crystal	symmetry	method	formation enthalpy [eV per atom]	experimental value
RbLiCu2S3	Ama2	DFT (r2SCAN)	-0.79	-
Mg2ZnP2	Pbcn	DFT (r2SCAN)	-0.56	-
LuOCl	R-3m	optB86b-vdW	-3.26	formation enthalpy = -987.3 kJ/mol (solution calorimetry in 1.000 N HCl)
KMn2HS2	P4/mmm	DFT (r2SCAN)	-0.92	-